DFT results

At the PBE0 level, magnesite (magnesium carbonate) shows a formation energy of -2.12 eV per atom. Experimentally, it has a formation enthalpy of -1112.9 kJ/mol (298 K).

At the r2SCAN meta-GGA level, Be2 Cu1 F6 (space group C2/m) shows a density ρ of 2.71 g/cm3, a formation energy with respect to competing phases of 61 meV per atom and a crystal binding energy relative to isolated atoms of 4.75 eV per atom.

At the r2SCAN meta-GGA level, AlSnF6 (space group R-3) shows a theoretical VBM–CBM gap of 0.30 eV.

At the r2SCAN+U level, Cr1 O5 V1 (space group P4/nmm) shows a theoretical VBM–CBM gap of 1.66 eV.

At the r2SCAN meta-GGA level, Cu3Ni4O7 (space group R3) shows a cell volume per atom of 9.2 Å^3/atom.

At the r2SCAN meta-GGA level, Na2 O6 Te1 Ti1 (space group P-31c) shows a theoretical minimum direct energy gap of 3.04 eV.

According to r2SCAN+rVV10, Ag5 Cs1 S2 Te1 (space group P4/mmm) has a cell volume per atom of 22.8 Å^3/atom.

According to GW (G₀W₀@HSE06), tripotassium phosphide (space group P63/mmc) (start: HSE06) has a theoretical VBM–CBM gap of 1.26 eV.

According to r2SCAN meta-GGA, H2 Mn2 N1 (space group C2/m) has a cell volume per atom of 8.0 Å^3/atom.

According to PBEsol, harmonic, K1 Nb1 O6 W1 (space group Pmn21) has a lowest Γ-point optical phonon frequency (PBEsol, negative if imaginary) of 76 cm-1, a highest Γ-point phonon frequency without LO-TO splitting (PBEsol) of 973 cm-1, a lowest phonon frequency at cell-doubling q-points (PBEsol, negative if imaginary) of 47 cm-1, a most negative imaginary-mode wavenumber calculated with the PBEsol functional (0 if none) of 0 cm-1, a PBEsol highest phonon frequency ω_max of 976 cm-1 and a ⟨ωph⟩ from PBEsol of 352 cm-1.

According to r2SCAN meta-GGA, LaZn2As2 (space group P-3m1) has a shear modulus μ of 32 GPa and a modulus of elasticity of 84 GPa.

At the r2SCAN meta-GGA level, Hf3 Ni4 Sb4 (space group P-43m) shows a magnetic moment per atom of 0.00 μB/atom.

At the r2SCAN+rVV10 fit to orders level, Br4 Cr1 In2 (space group Cmce) shows a magnon band width W_mag (fit to spin configurations) of 186 meV and a Weiss constant from a fit to ordered spin states of 721 K.

According to DD-r2SCANH, NaBe(CO3)(OH) (space group P21) has a theoretical VBM–CBM gap of 9.77 eV.

According to DD-r2SCANH with spin-orbit coupling, Ag1 Cs2 Se4 Ta1 (space group C2) has a theoretical VBM–CBM gap of 3.67 eV.

At the r2SCAN+rVV10 level, Ti5MoCu2 (space group P4mm) shows a cell volume per atom of 15.3 Å^3/atom.

At the r2SCAN+rVV10 level, K2 Ni3 Se4 Zn1 (space group C2) shows a density ρ of 5.05 g/cm3, a formation energy with respect to competing phases of 70 meV per atom and a crystal binding energy relative to isolated atoms of 3.60 eV per atom.

At the HSE06 hybrid DFT level, Zn3As2 (space group P42/nmc) shows a theoretical VBM–CBM gap of 0.31 eV. In experiments on Zn3As2 (tetragonal), the band gap is 0.93 eV (300 K).

At the r2SCAN meta-GGA level, TlCuTe2 (space group I-42d) shows a density ρ of 6.90 g/cm3, a formation energy with respect to competing phases of 18 meV per atom, a crystal binding energy relative to isolated atoms of 2.81 eV per atom and a density of states at the Fermi level of 0.053 per eV per atom.

According to r2SCAN meta-GGA, indium oxide fluoride (space group Fddd) has an optical dielectric constant calculated with r2SCAN of 3.48.

At the a Pourbaix diagram (r2SCAN+U, with tabulated energies of ions and oxides) level, Co1 F8 Ge1 (space group P-43m) (pH: 7) shows an aqueous decomposition free energy ΔG_pbx at 1.23 V and pH 7 of 0.90 eV per atom, a fraction of non-O, non-H atoms dissolved or released as gas at pH 7 and 1.23 V of 90 % and a volume of O-bearing solid corrosion products normalized to the volume of material consumed (pH 7, 1.23 V) of 0.2.

At the r2SCAN+U level, BaCrF4 (space group Cmc21) shows a cell volume per atom of 15.3 Å^3/atom.

At the r2SCAN meta-GGA level, lithium tetrathioantimonate (space group P-43m) shows a theoretical minimum direct energy gap of 1.74 eV.

At the r2SCAN meta-GGA level, Mg2MnReO6 (space group R3) shows a cell volume per atom of 10.6 Å^3/atom.